First-principles data

* Co3Cu2 [C2/m], (100)-plane biaxial strain: +0.8%: PBEsol unit-cell edge length a 7.874 angstrom, unit cell dimension b 3.525 angstrom, lattice constant c 5.605 angstrom, volumetric mass density 9.236 g/cm³, average nearest-neighbor distance 2.439 angstrom, minimum distance from Co to its nearest neighbors 2.407 angstrom
* MgSnO2 [Pmn21], on the lattice of MgZnO2: PBEsol average nearest-neighbor distance 1.976 angstrom, average Sn-site bond length (4 nearest neighbors) 2.272 angstrom
* BrCl2Cs3 [Immm]: PBEsol (remark: doubtful) hole eff. mass (directional harmonic avg.) 1.567 m0
* Hf2N6Nb3Ti [P3m1]: PBEsol calculated band gap 0.00 eV
* Hf3N5Ru2 [Immm]: SevenNet-l3i5 (machine-learned potential) lowest ω_opt(Γ) (< 0 if imaginary) -265.4 cm-1
* Zn3NCl3 [Pm-3m]: PBEsol heat of formation -0.35 eV per atom
* ordered Ge0.5Si0.5C [P63mc]: PET-MAD-S 1.6 (machine-learned potential) Voigt–Reuss–Hill shear modulus 165.4 GPa, Young's modulus (Voigt–Reuss–Hill average) 387.8 GPa, stiffness matrix element C11 439.2 GPa, stiffness matrix element C12 105.5 GPa, stiffness matrix element C13 50.98 GPa, stiffness matrix element C33 481.2 GPa
* tetragonal AuBr3Cs perovskite [I4/mmm]: PBE mean atomic volume 37.4 Å³/atom
* β-AlGaO3, (001)-plane biaxial strain: -2%: PBEsol electron effective mass 0.32 m0
* HfN2Nb [P-6m2]: PBE heat of formation -1.41 eV per atom
* Sn4SSe2Te [Pmm2]: PBEsol heat of formation -0.38 eV per atom
* Bi2Cl8Hg3S2 [C2/m]: LDA mean atomic volume 24.0 Å³/atom [experiment: volume = 26.40 Å³/atom (293 K, diffraction)]
* Pb2ZrTiO6 [Fm-3m]: PBE+U electron effective mass 0.27 m0
* Hf2Se3Te3Ti, freestanding sheet, isotropic in-plane strain of +1.5%: r²SCAN (remark: doubtful) N(E) within ~0.2 eV of EF 0.149 states/eV per atom
* WSnSe4 [Pmn21]: r2SCAN+rVV10 (remark: doubtful: it includes the strain energy of another functional's geometry) heat of formation -0.33 eV per atom
* Au2GaGd2P [P-6m2], at 8 gigapascals: PBEsol total DOS at the Fermi energy 0.566 states/eV per atom, spin polarization P close to the Fermi level 17.83 %, largest atomic spin magnetic moment 6.967 μ_B